DFT results

crystal	space group	system	theory	remark	result	expt.
D03 Fe3Ge	-	uniaxial [111] strain of -1.2%	r2SCAN+rVV10	-	V/N 12 A^3/atom	unstrained Fe3Ge (P63/mmc): volume = 12.21 Å³/atom (diffraction)
orthorhombic MoSc3	Immm, No. 71	-	r2SCAN meta-GGA	-	enthalpy of formation 0.2 eV atom⁻¹	-
monoclinic CoO8S2Sr	C2/m, No. 12	-	DFT (PBEsol)	doubtful	hole effective mass mh* harmonically averaged over directions 8.709 m0	-
rhombohedral GaGe3InTe6	R3m, No. 160	-	r2SCAN+SOC	-	DOS near EF (about ±0.4 eV) 0.264 states/eV per atom	-
cubic CrTa3	Pm-3n, No. 223	-	PBEsol+SOC	-	magnetization M 0.3 μB per atom	-
tetragonal Al2LaZn2	I4/mmm, No. 139	-	DFT-LDA	-	V/N 19 A^3/atom	volume = 20.29 Å³/atom (diffraction)
tetragonal LaNiP2Ru	I-4m2, No. 119	-	DFT (PBEsol)	-	C33 138.4 GPa; C44 41.04 GPa; isotropically averaged Drude plasma energy 3.155 eV; basal-plane Drude plasma energy ħω_p 3.367 eV; bare c-axis plasma frequency ωp,c 2.683 eV; direction-averaged ρλ 15.23 10⁻¹⁶ Ω m²	-
tetragonal Ag2CuRbS2	I4/mmm, No. 139	in the unit cell of RbNa2CuS2	HSE06 hybrid DFT	-	calculated E_gap 1.2 eV	-